First-principles data

## WS2, sheet, +3.2% uniaxial strain in its plane, at right angles to a shortest lattice vector, other dimensions held
PBE results
remark: without LO-TO splitting
highest zone-center phonon frequency: 418 cm-1

## SrPbSnTiO6 (I-4, no. 82)
LDA results
remark: doubtful
mean electron effective mass: 0.66 m_e

## half-Heusler ScPtSb (F-43m, no. 216)
LDA results
mean electron effective mass: 1.16 m_e

## B1 LaAs, -1% biaxial strain parallel to (110)
PBE+D4 results
volume: 28.6 Å³/atom
observed: unstrained LaAs (Fm-3m): volume 28.72 Å³/atom (diffraction)

## Ge4C (C2/m, no. 12)
r2SCAN+rVV10 results
remark: doubtful: it includes the strain energy of another functional's geometry
formation energy: 0.38 eV/atom

## Pt4GeSi (P-6m2)
r2SCAN+rVV10 results
density of states within about 0.2 eV of the Fermi level: 0.400 states/eV per atom

## BaWSb2 (I4/mmm, no. 139)
PBE results
remark: doubtful
density of states within about 0.2 eV of the Fermi level: 0.429 states/eV per atom

## LuScAuGa (F-43m, no. 216)
PBE results
volume: 20.8 Å³/atom

## Nb4VSi (P4/mcc, no. 124)
MACE-MPA-0 (machine-learned potential) results
remark: without LO-TO splitting
highest zone-center phonon frequency: 313 cm-1

## GaAl2As3 (P3m1)
PET-MAD-S 1.6 (machine-learned potential) results
elastic Debye temperature: 358.3 K

## YGaAl2N4 (P3m1)
PBEsol results
hole mass (harmonic mean over directions): 0.826 m_e

## Na3AsSe4 (P-421c, no. 114), +0.75% biaxial strain parallel to (001)
PBEsol results
mean electron effective mass: 0.44 m_e

## Ti2PtNiSi4 (Pm)
SCAN results
remark: doubtful: it includes the strain energy of another functional's geometry
formation energy: -0.56 eV/atom

## PbC (P63/mmc)
r2SCAN results
remark: doubtful: it includes the strain energy of another functional's geometry
energy relative to the R-3m structure: 958.8 meV/atom

## Ca3VO4 (Pm-3m, no. 221)
RPBE+U results
mean electron effective mass: 0.38 m_e

## VO (I4/mmm, no. 139)
PBE results
volume: 9.7 Å³/atom
observed: VO (Fm-3m): volume 8.57 Å³/atom (diffraction)